First-principles data

A (110) slab of SnAuLa in F-43m (4.9 Å film) was studied in GGA-PBEsol, where its E_vac − E_CBM equals 3.04 eV.
A (100) slab of Zn2Cd3Te5 in I-4m2 (6.7 Å film) was studied in GGA-PBEsol, where its E_vac − E_CBM equals 3.73 eV.
A (010) slab of wolframite-type magnesium molybdate (5.7 Å film) was studied in HSE06, where its E_vac − E_CBM equals 3.38 eV.
The (100) surface of RbLi2F3 in I4/mmm (5.8 Å film) was studied in r²SCAN, where its E_vac − E_CBM equals 0.57 eV.
A (010) slab of Ba2SeTe in Pmmn (13.5 Å film) was studied in GGA-PBEsol, where its E_vac − E_CBM equals 2.68 eV.
An isolated sheet of SnPdSe4 in C2/m (1 layer) was studied in HSE06+D3, where its E_vac − E_CBM equals 4.97 eV.
Within GAM, a (100) slab of ZnHg3Se4 in I-42m (15.0 Å film) is found to have an E_vac − E_CBM of 5.41 eV.
Within HSE06, a (10-10) slab of ZrTl2F6 in P-3m1 (15.8 Å film) is found to have an E_vac − E_CBM of 1.72 eV.
A (010) slab of AuScBaSe3 in P21/m (6.1 Å film) was studied in r²SCAN, where its E_vac − E_CBM equals 3.40 eV.
An isolated sheet of ZrS2Br2 was studied in r²SCAN, where its E_vac − E_CBM equals 4.56 eV.
An isolated sheet of Ga3InSe3S in Pm (2 layers) was studied in r2SCAN+D3(BJ) (remark: doubtful), where its E_vac − E_CBM equals 3.74 eV.
The (100) surface of Rh2O3 in Pbcn (7.2 Å film) was studied in HSE06, where its E_vac − E_CBM equals 3.49 eV.
A (100) slab of HgTlCl3 in Pnma (9.1 Å film) was studied in r²SCAN, where its E_vac − E_CBM equals 3.79 eV.
A (010) slab of aluminum(III) oxide in C2/c (8.6 Å film) was studied in LDA, where its E_vac − E_CBM equals 3.67 eV. When Al2O3 (phase not stated) is measured, the electron affinity is 1 eV.
A (001) slab of HgK2Te2 in C2/m (8.4 Å film) was studied in PBEsol+D3, where its E_vac − E_CBM equals 2.12 eV.
Within r²SCAN, a (010) slab of CdCu2SiSe3Te in Cm (8.2 Å film) is found to have an E_vac − E_CBM of 3.89 eV.
A (010) slab of dilithium peroxide in Pnma (9.8 Å film) was studied in r²SCAN, where its E_vac − E_CBM equals 2.79 eV.
Within TASK, a sheet of HgPH3 in P21/m (3 layers) is found to have an E_vac − E_CBM of 1.87 eV.
Within HSEsol, a (001) slab of WCa2O5 in C2 (21.5 Å film) is found to have an E_vac − E_CBM of 1.32 eV.
A (100) slab of stannous sulfide in I4/m (11.1 Å film) was studied in HISS, where its E_vac − E_CBM equals 3.72 eV. When SnS (orthorhombic (GeS-type, Pnma)) is measured, the electron affinity is 3.78 eV ((100) face, photoemission plus optical absorption).
Within PBEsol+D3, an isolated sheet of BiSbTe3 in R3m (2 layers) is found to have an E_vac − E_CBM of 4.53 eV.
Within HISS, a neutral oxygen monovacancy (next to 1 Co and 2 Mn) in a sheet of CoMn2O6 (27-atom cell) (remark: not the ground state; doubtful: the cell's symmetry or starting geometry may have kept it from a lower structure) is found to have an E_vac − E_CBM of 6.86 eV.
A (100) slab of Zn4BeS5 in I-4m2 (7.4 Å film) was studied in mBEEF, where its E_vac − E_CBM equals 3.10 eV.
Within HSE06, a (010) slab of Ga4InAsSb4 in Cm (6.5 Å film) is found to have an E_vac − E_CBM of 4.42 eV.